Calculated properties

[DFT-PBEsol] Ge2Si5 (R3m, rhombohedral): lattice constant a = 3.886 Å, lattice constant c = 66.59 Å, density = 3.268 g/cm³, mean distance to the nearest neighbour = 2.365 Å
[DFT-PBEsol] InCuO (Cmme, orthorhombic), at 5 GPa: lattice constant a = 6.028 Å, lattice constant b = 8.832 Å, lattice constant c = 3.323 Å, density = 7.298 g/cm³, mean distance to the nearest neighbour = 1.988 Å, shortest distance from O to its first shell of neighbours = 1.836 Å
[r²SCAN+rVV10] C12H14MnN4O14 (P-1, triclinic): lattice constant a = 7.223 Å, lattice constant b = 7.700 Å, lattice constant c = 8.368 Å, density = 1.980 g/cm³, mean distance to the nearest neighbour = 1.163 Å, shortest distance from Mn to its first shell of neighbours = 2.026 Å
[DFT-r2SCAN] Co3AgAl4 (P4/mmm, tetragonal): lattice constant a = 2.810 Å, lattice constant c = 12.67 Å, density = 6.519 g/cm³, mean distance to the nearest neighbour = 2.485 Å, shortest distance from Co to its first shell of neighbours = 2.434 Å, longest distance from Co to its first shell of neighbours = 2.461 Å
[DFT-r2SCAN] NiAgCu5 (R3m, rhombohedral), -1% biaxial strain in the (0001) plane: lattice constant a = 2.573 Å, lattice constant c = 44.16 Å, density = 9.531 g/cm³, mean distance to the nearest neighbour = 2.514 Å, shortest distance from Ni to its first shell of neighbours = 2.472 Å, longest distance from Ni to its first shell of neighbours = 2.715 Å
[DFT-PBEsol] NbCo3Ge2 (P4/mmm): lattice constant a = 2.822 Å, lattice constant c = 9.288 Å, density = 9.317 g/cm³, mean distance to the nearest neighbour = 2.459 Å
[DFT-PBEsol] FeCu2 (Fmmm, orthorhombic), +1.5% biaxial strain in the (001) plane (remark: not the ground state): lattice constant a = 3.532 Å, lattice constant b = 3.571 Å, lattice constant c = 10.78 Å, density = 8.935 g/cm³, mean distance to the nearest neighbour = 2.511 Å, shortest distance from Cu to its first shell of neighbours = 2.511 Å
[DFT-HSE06] Ca2TiSnPN3 (Pm), -2.4% biaxial strain in the (001) plane: lattice constant a = 6.007 Å, lattice constant b = 3.210 Å, lattice constant c = 6.397 Å, density = 4.606 g/cm³, mean distance to the nearest neighbour = 2.167 Å, shortest distance from Ca to its first shell of neighbours = 2.380 Å
[DFT-r2SCAN] Sn2Si4C3Ge3 (Pmm2, orthorhombic): lattice constant a = 3.651 Å, lattice constant b = 11.07 Å, lattice constant c = 5.117 Å, density = 4.847 g/cm³, mean distance to the nearest neighbour = 2.117 Å, shortest distance from Sn to its first shell of neighbours = 2.239 Å
[DFT-r2SCAN] Cd3Zn2Se3Te2 (Cm, monoclinic), -2.25% uniaxial strain along [100]: lattice constant a = 22.05 Å, lattice constant b = 4.322 Å, lattice constant c = 6.173 Å, density = 5.616 g/cm³, mean distance to the nearest neighbour = 2.563 Å, shortest distance from Se to its first shell of neighbours = 2.449 Å
[DFT-PBEsol] LiAgHgSiSe4 (Pc, monoclinic): lattice constant a = 6.794 Å, lattice constant b = 7.177 Å, lattice constant c = 10.51 Å, density = 5.591 g/cm³, mean distance to the nearest neighbour = 2.396 Å, β of the conventional cell = 130.2 °
[DFT-PBEsol] Mo2In2C (P63/mmc, hexagonal): lattice constant a = 3.126 Å, lattice constant c = 19.23 Å, density = 8.843 g/cm³, mean distance to the nearest neighbour = 2.393 Å
[DFT-r2SCAN] Ba2SrRuO6 (I4/m): lattice constant a = 5.980 Å, lattice constant c = 8.703 Å, density = 5.969 g/cm³, mean distance to the nearest neighbour = 2.137 Å
[DFT-r2SCAN] Co2RhNi2Al5 (Amm2, orthorhombic), -0.5% biaxial strain in the (010) plane: lattice constant a = 2.832 Å, lattice constant b = 4.097 Å, lattice constant c = 20.35 Å, density = 6.654 g/cm³, mean distance to the nearest neighbour = 2.453 Å, shortest distance from Rh to its first shell of neighbours = 2.490 Å
[HSE06+D3] ScBr2I (C2/m, monoclinic), -1.2% biaxial strain in the (001) plane: lattice constant a = 6.685 Å, lattice constant b = 12.12 Å, lattice constant c = 6.984 Å, density = 4.032 g/cm³, mean distance to the nearest neighbour = 2.700 Å, shortest distance from I to its first shell of neighbours = 2.870 Å
[DFT-PBEsol] GdNiAl4Ge2 (R-3m): lattice constant a = 4.066 Å, lattice constant c = 30.73 Å, density = 5.311 g/cm³, mean distance to the nearest neighbour = 2.509 Å; vs experiment: a = 4.095, c = 30.973 Å (polycrystal, Guinier powder X-ray diffraction)
[DFT-PBEsol] SrPd2Si2 (P4/nmm): lattice constant a = 4.254 Å, lattice constant c = 9.985 Å, density = 6.555 g/cm³, mean distance to the nearest neighbour = 2.618 Å
[HSE06+D3] AsS2 (C2, monoclinic): lattice constant a = 14.15 Å, lattice constant b = 4.239 Å, lattice constant c = 11.70 Å, density = 3.097 g/cm³, mean distance to the nearest neighbour = 2.172 Å, β of the conventional cell = 121.8 °
[DFT-HSE06] La2CdPtO6 (R-3, rhombohedral): lattice constant a = 5.912 Å, lattice constant c = 13.62 Å, density = 8.235 g/cm³, mean distance to the nearest neighbour = 2.107 Å, shortest distance from La to its first shell of neighbours = 2.359 Å, longest distance from La to its first shell of neighbours = 2.635 Å
[DFT-r2SCAN] hcp Ti, +0.5% biaxial strain in the (11-20) plane: lattice constant a = 2.943 Å, lattice constant c = 4.664 Å, density = 4.567 g/cm³, mean distance to the nearest neighbour = 2.878 Å, shortest distance from Ti to its first shell of neighbours = 2.878 Å, longest distance from Ti to its first shell of neighbours = 2.943 Å; vs experiment: unstrained Ti (P63/mmc): density 4540 kg/m³ (at STP); unstrained Ti (cph, P63/mmc): a = 2.95, c = 4.68 Å
[DFT-r2SCAN] Cu2CdIn2Se5 (Cm, monoclinic), +0.8% biaxial strain in the (001) plane: lattice constant a = 21.82 Å, lattice constant b = 4.195 Å, lattice constant c = 5.794 Å, density = 5.616 g/cm³, mean distance to the nearest neighbour = 2.482 Å, shortest distance from In to its first shell of neighbours = 2.592 Å
[DFT-r2SCAN] TaNbC2 (C2/m): lattice constant a = 10.49 Å, lattice constant b = 3.167 Å, lattice constant c = 8.938 Å, density = 11.04 g/cm³, mean distance to the nearest neighbour = 2.218 Å, β of the conventional cell = 115.2 °
[DFT-PBEsol] Fe2CoMn3 (P2/m), -0.5% biaxial strain in the (010) plane: lattice constant a = 4.210 Å, lattice constant b = 2.429 Å, lattice constant c = 5.931 Å, density = 9.183 g/cm³, mean distance to the nearest neighbour = 2.407 Å, shortest distance from Co to its first shell of neighbours = 2.422 Å
[DFT-HSE06] MgCd4Zn3S8 (P3m1, trigonal): lattice constant a = 4.014 Å, lattice constant c = 26.40 Å, density = 4.176 g/cm³, mean distance to the nearest neighbour = 2.427 Å
[DFT-r2SCAN] Ti3MnPd4 (P4/mmm, tetragonal), -0.8% biaxial strain in the (001) plane: lattice constant a = 3.083 Å, lattice constant c = 12.39 Å, density = 8.797 g/cm³, mean distance to the nearest neighbour = 2.618 Å, shortest distance from Pd to its first shell of neighbours = 2.623 Å, longest distance from Pd to its first shell of neighbours = 3.311 Å
[rVV10] C2H4N4 (Cc, monoclinic): lattice constant a = 4.555 Å, lattice constant b = 12.57 Å, lattice constant c = 7.017 Å, density = 1.453 g/cm³, mean distance to the nearest neighbour = 1.179 Å, β of the conventional cell = 106.9 °
[DFT-HSE06] CsICl6 (R-3, rhombohedral), -4.5% biaxial strain in the (0001) plane: lattice constant a = 9.692 Å, lattice constant c = 9.329 Å, density = 3.102 g/cm³, mean distance to the nearest neighbour = 2.625 Å, shortest distance from Cl to its first shell of neighbours = 2.466 Å, longest distance from Cl to its first shell of neighbours = 2.466 Å
[DFT-r2SCAN] HfWCSi (R3m), at 20 GPa: lattice constant a = 3.149 Å, lattice constant c = 18.30 Å, density = 12.76 g/cm³, mean distance to the nearest neighbour = 2.240 Å, shortest distance from Hf to its first shell of neighbours = 2.199 Å, longest distance from Hf to its first shell of neighbours = 2.199 Å
[DFT-r2SCAN] MgCdZn5O7 (R3m, rhombohedral), at 10 GPa: lattice constant a = 3.187 Å, lattice constant c = 55.77 Å, density = 5.846 g/cm³, mean distance to the nearest neighbour = 1.940 Å, shortest distance from Cd to its first shell of neighbours = 2.124 Å, longest distance from Cd to its first shell of neighbours = 2.156 Å
[DFT-r2SCAN] Ti3Nb4N7 (R-3m, rhombohedral), at 6 GPa: lattice constant a = 3.027 Å, lattice constant c = 53.10 Å, density = 7.249 g/cm³, mean distance to the nearest neighbour = 2.148 Å, shortest distance from Ti to its first shell of neighbours = 2.106 Å, longest distance from Ti to its first shell of neighbours = 2.124 Å
[DFT-PBEsol] Fe5B2Si (I4/mcm), at 9 GPa: lattice constant a = 5.416 Å, lattice constant c = 9.957 Å, density = 7.479 g/cm³, mean distance to the nearest neighbour = 2.075 Å, shortest distance from Fe to its first shell of neighbours = 2.091 Å, longest distance from Fe to its first shell of neighbours = 2.147 Å; vs experiment: Fe5B2Si (tetragonal Cr5B3 type, I4/mcm) at ambient pressure: a = 5.541, c = 10.339 Å (20 K, powder XRD)
[DFT-r2SCAN] Ta4Pd (I4/m, tetragonal), at 2.5 GPa: lattice constant a = 7.150 Å, lattice constant c = 3.369 Å, density = 16.01 g/cm³, mean distance to the nearest neighbour = 2.805 Å, shortest distance from Ta to its first shell of neighbours = 2.797 Å, longest distance from Ta to its first shell of neighbours = 3.369 Å